Simulation summary

Within HSE06, CsRhSe2 (P-3m1) is found to have a calculated largest eigenvalue gap in the neighborhood of the Fermi level of 1.835 eV and a calculated energy of the lowest unoccupied state relative to the highest occupied state of 1.835 eV.
When undoped Lu2Si2O7 (C2/m) is measured, the optical gap is 7.15 eV (10 K, exciton peak in synchrotron VUV luminescence excitation). Within PBEsol, a neutral Si monovacancy (V_Si) in monoclinic Lu2Si2O7 (#14) (44-atom supercell) is found to have a calculated largest eigenvalue gap in the neighborhood of the Fermi level of 4.128 eV and a calculated energy of the lowest unoccupied state relative to the highest occupied state of 0.212 eV.